DFT results

Task: estimate the DFT (PBEsol) result for MnFe2Pt3Ni6 in Pmm2.
Answer: density ρ 12.73 g cm⁻³, average nearest-neighbor distance 2.516 Å, length of lattice vector a 3.629 Å, lattice parameter b 3.655 Å, lattice parameter c 10.86 Å and Pt-site bond length averaged over the 12 nearest neighbours 2.599 Å

Task: estimate the DFT (PBE) result for 2H-gallium antimonide (remark: without LO-TO splitting).
Answer: highest optical phonon frequency at Γ 213 1/cm
Measurements on GaSb (F-43m) find a highest zone-centre phonon of 226 cm⁻¹ (by Raman scattering, on a bulk sample).

Task: estimate the DFT (r2SCAN) result for tetragonal Pb$_3$GeSe$_4$ in #123.
Answer: density ρ 7.518 g cm⁻³, average nearest-neighbor distance 2.946 Å, length of lattice vector a 4.286 Å, lattice parameter c 12.14 Å and Se-site bond length averaged over the 6 nearest neighbours 3.033 Å

Q: What does DFT (PBE) give for a free-standing 2D crystal of WCrO$_6$ (remark: doubtful)?
A: The VBM depth below vacuum is 7.72 eV.

Task: estimate the DFT (LDA) result for trigonal VSnTe$_4$ in #156.
Answer: magnetic moment 0.24 Bohr magnetons per atom

Task: estimate the HSE06@PBE result for monoclinic GeSi$_2$O$_6$ in #5 (uniaxial [001] strain of +0.75%).
Answer: calculated E$_g$ (direct) 6.670 eV

Task: estimate the SevenNet-0 (machine-learned potential) result for orthorhombic ordered SnS$_{0.5}$Se$_{0.5}$ in #31 (remark: doubtful: it includes the strain energy of another functional's geometry).
Answer: formation energy -0.44 eV atom⁻¹

Q: What does DFT (PBEsol) give for rhombohedral TiSi$_6$C$_7$ in #160 ((0001) in-plane biaxial strain of -1.5%)?
A: The directional harmonic mean hole mass ⟨1/m$_h$*⟩⁻¹ is 0.824 mₑ, the strain energy is 8.419 meV atom⁻¹ and the mean biaxial stress (tension positive) is -8.562 GPa.

Q: What does DFT (PBEsol) give for bcc niobium?
A: The density of electronic states g(E) within roughly 0.2 eV on either side of the Fermi level is 1.491 states/eV per atom and the mean Fermi velocity ⟨v$_F$⟩ is 5.705 10⁵ m/s.

Q: What does PET-OMat-S (machine-learned potential) give for orthorhombic Nb$_4$Zn$_3$Al$_6$Si$_3$ in #25 (remark: without LO-TO splitting)?
A: The highest optical phonon frequency at Γ is 373 1/cm.

Q: What does WC give for cubic Cs$_2$FBr in #225?
A: The directional harmonic mean hole mass ⟨1/m$_h$*⟩⁻¹ is 2.198 mₑ.

Q: What does SevenNet-0 (machine-learned potential) give for monoclinic Ga$_3$AlAs$_2$P$_2$ in #8?
A: The lowest zone-center optical phonon frequency (negative if imaginary) is 71.89 1/cm.

Q: What does HSE06@PBE give for cubic CsKAgBiBr$_6$ in #216 ((110) in-plane biaxial strain of +0.75%)?
A: The calculated band gap E$_g$ is 2.02 eV.

Q: What does DFT (PBEsol) give for cubic cesium lead bromide (ε = +2% along [110], all other strain components zero)?
A: The strain energy is 1.489 meV atom⁻¹ and the uniaxial stress (tension positive) is 0.625 GPa.

Q: What does DFT (PBEsol) give for HfZrO4 in P21/m?
A: The volume per atom is 10.9 Å3/atom.

Q: What does DFT (r2SCAN) give for TiMn$_2$ Laves phase?
A: The density of electronic states g(E) within roughly 0.4 eV on either side of the Fermi level is 1.205 states/eV per atom.